First-principles data

GGA-PBEsol predicts that tetragonal intermetallic Ti₈Fe₂ZnCd (space group I4/mmm, no. 139) (uniaxial strain ε = +1.5% along [001]) has a V/N of 15.3 Å^3/atom.
LDA predicts that cubic YOH (space group F4̄3m, no. 216) has a V/N of 11.7 Å^3/atom.
Measurements on NaO (P-62m) at ambient pressure find a volume of 12.48 Å³/atom (diffraction). GGA-PBEsol gives hexagonal NaO (sodium oxide) (space group P6₃/mmc, no. 194) (at a pressure of 1.5 GPa) a V/N of 12.0 Å^3/atom.
HSE predicts that orthorhombic PdB (palladium boride) (space group Cmcm, no. 63) has a V/N of 10.3 Å^3/atom.
rev-vdW-DF2 predicts that tetragonal intermetallic Hf₂WAg (space group P4/mmm, no. 123) has a V/N of 18.8 Å^3/atom.
When Sc2RuIn (P4/mmm) at ambient pressure is measured, the volume is 19.23 Å³/atom (293 K, diffraction). SCAN predicts that tetragonal intermetallic Sc₂RuIn (space group P4/mmm, no. 123) (at a pressure of 1.5 GPa) has a V/N of 18.9 Å^3/atom.
vdW-DF3-opt1 gives monoclinic intermetallic ScMo₅ (space group C2/m, no. 12) a V/N of 16.0 Å^3/atom.
MEAM (force field) predicts that cubic intermetallic Co₃NiMn₄ (space group Im3̄m, no. 229) has a V/N of 11.4 Å^3/atom.
LDA gives cubic intermetallic VRuIrGa (space group F4̄3m, no. 216) (at a pressure of 4.5 GPa) a V/N of 12.9 Å^3/atom.
Measurements on As2O3 (P21/c) find a volume of 16.56 Å³/atom (diffraction). PET-OMat-S+D3(BJ) (machine-learned potential) predicts that orthorhombic As₂O₃ (space group Pnma, no. 62) has a V/N of 13.9 Å^3/atom.
MACE-MPA-0 (machine-learned potential) gives rhombohedral KNaNb₂O₆ (potassium sodium niobium oxide) (space group R3m, no. 160) a V/N of 13.4 Å^3/atom.
r²SCAN0 predicts that Al4PAsSb2 (space group P-4m2) has a V/N of 24.9 Å^3/atom.
SevenNet-l3i5 (machine-learned potential) predicts that tetragonal HfZr₂TiO₈ (hafnium zirconium titanium oxide) (space group I4̄2m, no. 121) has a V/N of 11.3 Å^3/atom.
HSE predicts that MgCo2In (space group Fm-3m) has a V/N of 13.8 Å^3/atom.
GGA-PBEsol gives tetragonal KTaN₂ (potassium tantalum nitride) (space group I4̄2d, no. 122) a V/N of 18.1 Å^3/atom.
r²SCAN gives trigonal TaWTi₂C₄ (tantalum tungsten titanium carbide) (space group P3m1, no. 156) a V/N of 10.8 Å^3/atom.
SevenNet-0 (machine-learned potential) gives orthorhombic Al₅As₃O₃ (space group Pmm2, no. 25) a V/N of 20.0 Å^3/atom.
HSE predicts that KAg2VO4 (space group I-42m) has a V/N of 15.8 Å^3/atom.
In experiments on unstrained Cs2ZrCl6 (Fm-3m), the volume is 31.31 Å³/atom (diffraction). PET-OMAD-S (machine-learned potential) predicts that trigonal Cs₂ZrCl₆ (cesium zirconium chloride) (space group P3̄m1, no. 164) (uniaxial strain ε = +1.5% along [11̄00]) has a V/N of 30.3 Å^3/atom.
WC predicts that trigonal intermetallic LaScNi₂Sn₂ (space group P3̄m1, no. 164) has a V/N of 20.3 Å^3/atom.
Experimentally, BCl (P42/nmc) at ambient pressure has a volume of 22.29 Å³/atom (diffraction). PET-OMat-S+D3(BJ) (machine-learned potential) predicts that BCl (space group P42/nmc) (at 2 GPa) has a V/N of 18.8 Å^3/atom.
GGA-PBEsol gives monoclinic WMoGe₂Si₂ (space group Cm, no. 8) a V/N of 14.1 Å^3/atom.
rVV10 predicts that monoclinic HgSbP (space group Cm, no. 8) has a V/N of 29.1 Å^3/atom.
LDA gives orthorhombic InAlGa₂P₄ (indium aluminum gallium phosphide) (space group Pmm2, no. 25) a V/N of 21.1 Å^3/atom.
HSE gives orthorhombic La₂Ag₃Si (lanthanum silver silicide) (space group Pmm2, no. 25) a V/N of 24.6 Å^3/atom.
GGA-PBEsol predicts that monoclinic SrAs₂ (strontium arsenide) (space group P2₁/m, no. 11) has a V/N of 24.8 Å^3/atom.
LDA gives rhombohedral HfSe₂ (hafnium selenide) (space group R3̄m, no. 166) a V/N of 24.1 Å^3/atom.
PET-OMAD-S (machine-learned potential) predicts that cubic intermetallic ScZrRhCu (space group F4̄3m, no. 216) has a V/N of 16.8 Å^3/atom.
HISS gives Sc2Sn (space group I4/mmm) a V/N of 23.2 Å^3/atom.
r²SCAN+rVV10 predicts that monoclinic Ba₂Cu₃AgO₄ (barium copper silver oxide) (space group C2/m, no. 12) (uniaxial strain ε = -2% along [010]) has a V/N of 16.5 Å^3/atom.
r²SCAN gives tetragonal intermetallic SrMgPd₂Ga (space group I4̄m2, no. 119) a V/N of 20.9 Å^3/atom.
r²SCAN+D3(BJ)-ATM predicts that monoclinic Ca₃Zn₂P₄ (calcium zinc phosphide) (space group C2/m, no. 12) has a V/N of 20.0 Å^3/atom.